{"formula": "orthorhombic InAl2B2N5", "sg": "Imm2", "case": "+3% uniaxial strain along [001]", "xc": "DSH", "calculated smallest direct gap [eV]": 3.992}
{"formula": "orthorhombic ordered Si0.5Ge0.5", "sg": "Imm2", "case": "-2.4% biaxial strain in the (001) plane, other dimensions held", "xc": "GW (G₀W₀@r2SCAN)", "calculated smallest direct gap [eV]": 1.058}
{"formula": "trigonal Cd5HgS5Se", "sg": "P3m1", "xc": "DFT-HSE06", "calculated smallest direct gap [eV]": 1.136}
{"formula": "cristobalite-type boron phosphate", "case": "at 4 GPa", "xc": "MS2", "calculated smallest direct gap [eV]": 8.629}
{"formula": "monoclinic ruthenium tetraphosphide", "sg": "P2_1/c", "case": "on the lattice of CdP4", "xc": "GLLB-SC", "calculated smallest direct gap [eV]": 1.239, "observed": "unstrained RuP4 (r, CdP4 type, P21/c): band gap = 0.38 eV (powder, 300 to 500 K, thermal gap, twice the resistivity activation energy, resistivity vs temperature)"}
{"formula": "RbLiTeCl6", "sg": "P312", "xc": "DFT-HSE06", "calculated smallest direct gap [eV]": 3.957}
{"formula": "trigonal Tl2ZrF6", "sg": "P-3m1", "case": "+3% biaxial strain in the (0001) plane, other dimensions held", "xc": "DFT-HSE06", "calculated smallest direct gap [eV]": 6.349}
{"formula": "orthorhombic Li3Cl2At", "sg": "Imm2", "case": "-2.4% biaxial strain in the (001) plane", "xc": "rev-vdW-DF2", "calculated smallest direct gap [eV]": 3.137}
{"formula": "BaSrSc2Te6", "sg": "Cm", "xc": "optB88-vdW", "calculated smallest direct gap [eV]": 1.166}
{"formula": "cubic perovskite strontium titanate", "case": "+1.12% shear strain between [110] and [001]", "xc": "PBEsol+U", "calculated smallest direct gap [eV]": 2.716, "observed": "unstrained SrTiO3 (perovskite, Pm-3m): smallest direct gap = 3.75 eV (ellipsometry)"}
{"formula": "orthorhombic KAlSeTe", "sg": "I2_12_12_1", "case": "+3.6% uniaxial strain along [010]", "xc": "DD-r2SCANH", "calculated smallest direct gap [eV]": 3.966}
{"formula": "Pb2Ag2SeTeF2", "sg": "P4mm", "xc": "DFT-HSE06", "calculated smallest direct gap [eV]": 2.062}
{"formula": "ZnAl2S4", "sg": "P-42m", "case": "on the lattice of ZnAl2Se4", "xc": "TASK", "calculated smallest direct gap [eV]": 4.018}
{"formula": "trigonal YSc2Ga3N6", "sg": "P-3m1", "case": "on the lattice of YSc2Al3N6", "xc": "DFT-HSE06", "calculated smallest direct gap [eV]": 1.713}
{"formula": "ZnIn2Se4", "sg": "P-42m", "case": "-2% biaxial strain in the (001) plane", "xc": "vdW-DF3-opt1", "calculated smallest direct gap [eV]": 0.869, "observed": "unstrained ZnIn2Se4 (phase not stated): smallest direct gap = 2.0 eV"}
{"formula": "tetragonal Li2BaSbP", "sg": "I4mm", "xc": "revTPSS", "remark": "doubtful: the gap is so narrow that the bands may be crossed or inverted", "calculated smallest direct gap [eV]": 0.300}
{"formula": "tetragonal Sr2Mn2OTe2F2", "sg": "I4/mmm", "case": "-1% uniaxial strain along [110]", "xc": "DFT-PBEsol", "calculated smallest direct gap [eV]": 0.678}
{"formula": "tetragonal AgHg2BS4", "sg": "I-4", "case": "on the lattice of AgHg2BSe4", "xc": "r2SCANh", "calculated smallest direct gap [eV]": 0.760}
{"formula": "trigonal BaCu2GeS4", "sg": "P3_121", "case": "at 2 GPa", "xc": "DFT-HSE06", "calculated smallest direct gap [eV]": 2.577, "observed": "BaCu2GeS4 (P3121) at ambient pressure: band gap = 2.49 eV (UV-vis diffuse reflectance)"}
{"formula": "rhombohedral magnesium oxide", "sg": "R-3m", "xc": "GW (G₀W₀@r2SCAN)", "calculated smallest direct gap [eV]": 6.785, "observed": "MgO (Fm-3m): band gap = 7.67 eV (ground-state structure, not zinc-blende)"}
{"formula": "rhombohedral silver aluminum selenide", "sg": "R-3m", "xc": "mTASK", "calculated smallest direct gap [eV]": 2.816, "observed": "AgAlSe2 (I-42d): band gap = 2.5 eV"}
{"formula": "monoclinic Mg2Sc2MoWO8", "sg": "C2/m", "case": "at 5 GPa", "xc": "DFT-HSE06", "remark": "not the ground state", "calculated smallest direct gap [eV]": 1.790, "largest spin moment on one atom [μB]": 1.643}
{"formula": "In3AlN4", "sg": "P-43m", "case": "+2% biaxial strain in the (001) plane", "xc": "DFT (LDA)", "calculated smallest direct gap [eV]": 0.412}
{"formula": "monoclinic YSc3Ga2N6", "sg": "P2/m", "xc": "HISS", "calculated smallest direct gap [eV]": 2.259}
{"formula": "cubic ordered Sc0.75In0.25N", "sg": "Pm-3m", "case": "-1% uniaxial strain along [111]", "xc": "WC", "calculated smallest direct gap [eV]": 0.609}
{"formula": "triclinic In4S2Te3Se", "sg": "P1", "case": "-2% biaxial strain in the (010) plane", "xc": "SCAN+rVV10", "calculated smallest direct gap [eV]": 1.278}
{"formula": "orthorhombic PbCd3Se3Te", "sg": "Pmm2", "case": "+3% biaxial strain in the (010) plane", "xc": "B3LYP", "calculated smallest direct gap [eV]": 2.638}
{"formula": "monoclinic lithium peroxide", "sg": "C2/m", "case": "at 3 GPa", "xc": "DFT-HSE06", "calculated smallest direct gap [eV]": 5.253, "observed": "LiO (P63/mmc) at ambient pressure: optical gap = 3.0 eV (powder, 295 K, UV/Vis diffuse reflectance)"}
{"formula": "orthorhombic SrYAgTe3", "sg": "Cmcm", "xc": "DFT-HSE06", "calculated smallest direct gap [eV]": 1.706}
{"formula": "CsHO", "sg": "Cmc21", "xc": "DFT-HSE06", "calculated smallest direct gap [eV]": 5.266}
{"formula": "R-niobium pentoxide", "case": "-2% uniaxial strain along [010]", "xc": "DFT-HSE06", "calculated smallest direct gap [eV]": 4.378, "observed": "unstrained Nb2O5 (orthorhombic, Pbam): band gap = 3.5 eV"}
{"formula": "rhombohedral Li2NbSbO6", "sg": "R-3", "xc": "r2SCANh", "calculated smallest direct gap [eV]": 4.842}